DFT results

Calculations on YAuSnS3 (Cmcm) (+1.5% biaxial strain in the (001) plane, other dimensions held) with HSE06 yield a theoretical VBM–CBM gap of 1.52 eV. Measurements on CaTaN2 (R-3m) find a formation enthalpy of -643.7 kJ/mol (powder, high-temperature oxide melt drop solution calorimetry). Calculations on CaTaN2 (I41/amd) with LDA (remark: doubtful: it includes the strain energy of another functional's geometry) yield an E_form of -1.72 eV atom⁻¹.